Computed values

With r2SCAN, we obtain for zinc metasilicate (Pbcn) a volume per atom of 11.2 Å^3/atom. In experiments on ZnSiO3 (C2/c), the volume is 11.05 Å³/atom (diffraction).
With r2SCAN, we obtain for the strontium lanthanum selenide SrLaSe$_{2}$ (P4/mmm) a volume per atom of 29.3 Å^3/atom.
Calculations on the titanium tungsten oxide Ti$_{5}$WO$_{13}$ (C2) with HSE06 yield a volume per atom of 10.6 Å^3/atom.
With r²SCAN+rVV10, we obtain for gamma-stannous fluoride a volume per atom of 17.4 Å^3/atom. Measurements on SnF2 (P212121) find a volume of 18.11 Å³/atom (diffraction).